| Formula | Symmetry | System | Method | Remark | Result | observed |
|---|---|---|---|---|---|---|
| orthorhombic AlGaSe3 | #36 | +2% uniaxial strain parallel to [001] | PET-OMat-S+D3(BJ) (machine-learned potential) | - | average volume per atom 23.5 Å^3/atom | - |
| LiAsO2 | P4/nmm | - | r2SCAN+D3(BJ) | - | electron band mass 0.28 m_0 | - |
| monoclinic C38H22 | #14 | at 2 GPa | PET-MAD-S 1.6+D3(BJ) (machine-learned potential) | - | average volume per atom 9.1 Å^3/atom | C38H22 (P21/c) at ambient pressure: volume = 10.64 Å³/atom (173 K, diffraction) |
| In2Al4P5Sb | P3m1 | +1% biaxial strain in the (10-10) plane | DFT-PBEsol | - | calculated VBM–CBM gap 0.15 eV | - |
| monoclinic GaSr2P2O8F2 | #14 | -0.75% (001) biaxial strain | PET-OMAD-S+D3(BJ) (machine-learned potential) | - | E_strain 0.696 meV per atom; average in-plane stress (σxx + σyy)/2 (tensile > 0) -1.206 GPa | - |
| trigonal Y6O6TeS2 | #162 | - | DFT-PBEsol | - | average volume per atom 16.9 Å^3/atom | - |
| FeBi2PbO6 | R3 | - | DFT-PBEsol | - | formation enthalpy -1.18 eV atom⁻¹ | - |
| orthorhombic Na2SiAsP | #46 | - | DFT (r2SCAN) | - | directionally averaged hole effective mass (harmonic mean) 1.178 m_0 | - |
| orthorhombic strontium peroxide | #62 | -1.6% (001) biaxial strain | hybrid DFT (HSE06) | - | R at 589 nm 6.363 %; index of refraction n for 589 nm light 1.675; k (589 nm) 0.000; index of refraction n for 193 nm light 1.839; k (193 nm) 0.156 | - |
| tetragonal Ni3CoFe2Re4 | #99 | - | hybrid DFT (HSE06) | - | calculated VBM–CBM gap 0.00 eV | - |
| tetragonal Hf2SrBaO6 | #121 | - | DFT (LDA) | doubtful | directionally averaged hole effective mass (harmonic mean) 2.326 m_0 | - |
| Zn2TaN3 | C2/m | - | DFT-PBEsol | - | calculated VBM–CBM gap 0.99 eV | Zn2TaN3 (alloy, P63mc): band gap = 2.4 eV (film, UV-Vis absorption) |
| PdIn5 | P4/mmm | -0.75% uniaxial strain along [110] | DFT-PBEsol | - | average volume per atom 24.6 Å^3/atom | - |
| Mn6BGe2 | P-62m | +1.5% uniaxial strain along [11-20] | TM | - | density of states N(E) averaged over approximately EF ± 0.2 eV 0.577 states/eV per atom; spin polarisation near the Fermi level 10.94 %; maximum local spin moment 2.999 μ_B | - |
| trigonal Al5InP3Sb3 | #156 | - | DFT (r2SCAN) | - | formation enthalpy -0.35 eV atom⁻¹ | - |
| rhombohedral CrV3Zr2 | #166 | - | PET-OMat-S (machine-learned potential) | - | average volume per atom 16.2 Å^3/atom | - |
| tetragonal CaP2S4 | #87 | - | mBEEF | doubtful: it includes the strain energy of another functional's geometry | formation enthalpy -0.16 eV atom⁻¹ | - |
| orthorhombic Sr3SiO | #62 | strained +6.75% in shear between [010] and [001] | hybrid DFT (HSE06) | - | calculated lowest direct band-gap energy E_dir 0.836 eV | unstrained Sr3SiO (Pnma): band gap = 0.84 eV (powder, diffuse reflectance) |
| InAl3P2Sb2 | Cmm2 | - | SG4 | - | lowest ω_opt(Γ) (< 0 if imaginary) 51.30 cm⁻¹ | - |
| Mo2S2SeTe | - | nanosheet | DFT (r2SCAN) | doubtful | ionisation energy 5.88 eV | - |
| cubic PtHfSr2O6 | #225 | at 10 GPa | mTASK | - | strong optical absorption onset E_onset at 10 μm⁻¹ 5.002 eV; R at 589 nm 13.03 %; index of refraction n for 589 nm light 2.130; k (589 nm) 0.000; index of refraction n for 193 nm light 2.603; k (193 nm) 1.132 | - |
| trigonal GaAl3S4F4 | #156 | - | r2SCAN+D3(BJ) | - | electron band mass 0.37 m_0 | - |
| monoclinic AgCuPd2La2Ca2 | #8 | at 0.5 GPa | rev-vdW-DF2 | - | density of states N(E) averaged over approximately EF ± 0.2 eV 0.685 states/eV per atom | - |
| HfSnSe2Te2 | P3m1 | at 6 GPa | MS2 | - | density of states N(E) averaged over approximately EF ± 0.4 eV 0.285 states/eV per atom | - |